S4 V5 in I4/m, no. 87
functional: PBEsol
lattice constant a: 8.861 angstrom
c lattice constant: 3.117 angstrom
density: 5.197 g cm⁻³
mean NN distance: 2.321 angstrom
avg. distance from V to its 7 NNs: 2.445 angstrom
measured: a = 8.988, c = 3.224 Å (diffraction)

Cu$_{2}$PtC$_{6}$N$_{8}$H$_{6}$ in P-3m1, no. 164
functional: r2SCAN+D3(BJ)
lattice constant a: 7.718 angstrom
c lattice constant: 5.751 angstrom